Simulation summary

Experiment gives Ti3O (P-31c) a volume of 13.72 Å³/atom (diffraction).
Q: What does MACE-MPA-0 (machine-learned potential) give for Ti$_{3}$O (Cmcm)?
A: The volume is 14.5 Å³ per atom.

Task: estimate the PBEsol result for VNbY$_{2}$O$_{8}$ (I$\bar{4}$) (remark: doubtful).
Answer: m$_{h}$* (harmonic average over directions) 2.552 m₀

Q: What does DD-r²SCANH give for Li$_{4}$Se$_{3}$S (P3m1) (shear strain of +5.4% between the [0001] and [11$\bar{2}$0] directions)?
A: The theoretical minimum vertical band gap is 1.772 eV.

Q: What does mBJ give for ZnCd$_{2}$MgS$_{4}$ (P$\bar{4}$2m) (constrained to the MgCd$_{2}$ZnSe$_{4}$ lattice)?
A: The theoretical minimum vertical band gap is 2.881 eV.

Task: estimate the rVV10 result for Zr2Sn2PtS10 (P-3m1).
Answer: formation enthalpy -0.97 eV atom⁻¹

Task: estimate the WC result for Zn$_{5}$Mg$_{3}$S$_{5}$Te$_{3}$ (P3m1) (remark: doubtful: it includes the strain energy of another functional's geometry).
Answer: formation enthalpy -0.80 eV atom⁻¹

Q: What does r²SCAN-L give for Al$_{2}$Ni$_{3}$CuTi$_{2}$ (P$\bar{4}$m2)?
A: The formation enthalpy is -0.55 eV atom⁻¹.

Q: What does LDA give for Ge2STeSe2 (Cm) (remark: doubtful: it includes the strain energy of another functional's geometry)?
A: The energy of mixing ΔE$_{mix}$ (reference states: Ge$_{2}$SSe$_{3}$ and Ge$_{2}$STe$_{3}$, both in space group Cm) is 9.640 meV atom⁻¹.

When Ca(La0.5Ta0.5)O3 (alloy, perovskite, P21/c) is measured, the static permittivity is 23 (ceramic, microwave frequency).
Task: estimate the r2SCAN result for Ca2LaTaO6 (R-3).
Answer: ε(0) 28.8

Task: estimate the r2SCAN result for In$_{2}$RuFeSc$_{2}$ (Amm2) (remark: doubtful: the gap is so narrow that the bands may be inverted).
Answer: m$_{h}$* (harmonic average over directions) 0.344 m₀

Task: estimate the r²SCAN+SOC result for Ga2Al3P2Bi3 (R3m) (remark: doubtful: it includes the strain energy of another functional's geometry).
Answer: formation enthalpy -0.13 eV atom⁻¹

Task: estimate the MS2 result for WTi3N4 (Pmm2).
Answer: net spin moment 0.23 μ_B/atom

Task: estimate the r2SCAN result for AlAuMoTi (Pmmm).
Answer: electrical resistivity at 300 K 26.2 μΩ cm

Task: estimate the SCAN0 result for BaF2 (P-62m) (remark: doubtful: it includes the strain energy of another functional's geometry).
Answer: ΔE vs. fluorite phase 27.55 meV atom⁻¹

Q: What does SevenNet-l3i5 (machine-learned potential) give for NbRuIrCu (Pmmm) (remark: doubtful: it relaxed to a cell whose proportions differ from the given one's by over 8%; without LO-TO splitting)?
A: The maximum zone-center phonon frequency (no LO-TO splitting) is 197 cm^-1.

Q: What does r2SCAN give for velikite (SnHgCu$_{2}$S$_{4}$)?
A: The formation enthalpy is -0.41 eV atom⁻¹.

Task: estimate the DD-r²SCANH result for HfRb$_{2}$Br$_{6}$ (Fm$\bar{3}$m) (constrained to the Rb$_{2}$HfCl$_{6}$ lattice).
Answer: theoretical band-gap energy 5.27 eV

Q: What does BLYP give for Li2MgBrCl3 (Amm2) (remark: doubtful: it includes the strain energy of another functional's geometry)?
A: The energy of mixing ΔE$_{mix}$ (reference states: Li$_{2}$MgBr$_{4}$ and Li$_{2}$MgCl$_{4}$, both in space group Cmmm) is 6.607 meV atom⁻¹.

Task: estimate the r2SCAN result for RhPbF$_{6}$ (R$\bar{3}$).
Answer: mass per unit volume 5.783 g/cm^3, average nearest-neighbour interatomic distance 1.986 Å, length of lattice vector a 5.282 Å, c-axis lattice parameter 15.12 Å and average distance from the Pb site to its 6 nearest neighbors 2.448 Å

Task: estimate the r2SCAN result for Ag$_{2}$CaSi$_{2}$ (I4/mmm).
Answer: ab-plane electron-phonon resistivity at 300 K 10.74 μΩ cm, 300 K lattice-scattering resistivity along c 6.808 μΩ cm, electron-phonon coupling strength λ 0.248 and electronic mean free path at T = 300 K 17.14 nm

Q: What does PET-OMat-S (machine-learned potential) give for GaIn$_{5}$P$_{5}$As (P3m1)?
A: The formation enthalpy is -0.24 eV atom⁻¹.

Q: What does HSE06+D3(BJ) give for PdTaTe$_{3}$S (P3m1)?
A: The average DOS within approximately ±0.2 eV of the Fermi level is 0.496 states/eV per atom, the Voigt–Reuss–Hill shear modulus is 29.83 GPa, the VRH Young's modulus is 75.71 GPa and the Poisson's ratio (Hill) is 0.269.

Q: What does r²SCAN+D3(BJ) give for SnGeAs$_{2}$ (Cm)?
A: The volume is 25.6 Å³ per atom.

Task: estimate the HSE06 result for Ti$_{2}$ZrS$_{2}$Se$_{4}$ (C2) (remark: doubtful).
Answer: electron effective mass m* 0.56 m₀